Computed values

At the DFT-r2SCAN level, TbTiSi in P4/nmm, No. 129 shows a V/N of 20.8 Å³/atom. When it is measured, the volume is 20.44 Å³/atom (diffraction). At the DFT-r2SCAN level, Ag<sub>2</sub>In<sub>3</sub> in P-3m1, No. 164 shows a V/N of 22.9 Å³/atom. According to DFT-r2SCAN, antifluorite magnesium germanide in Fm-3m, No. 225 has a V/N of 21.4 Å³/atom. At the r2SCAN+rVV10 level, Fr3Sb2Cl9 in Pnma shows a V/N of 32.6 Å³/atom. At the DFT-r2SCAN level, Pt<sub>3</sub>Sn<sub>2</sub>Sb<sub>4</sub> in Pm, No. 6 shows a V/N of 23.7 Å³/atom. According to r2SCAN+U, Mg<sub>3</sub>WO<sub>6</sub> in R-3, No. 148 has a V/N of 10.9 Å³/atom. According to DFT-HSE06, RbTaO3 in R-3 has a V/N of 16.5 Å³/atom. Experiment gives RbTaO3 (C2/m) a volume of 16.53 Å³/atom (diffraction). At the DFT-r2SCAN level, Sc<sub>2</sub>InSe in P4/nmm, No. 129 shows a V/N of 22.3 Å³/atom.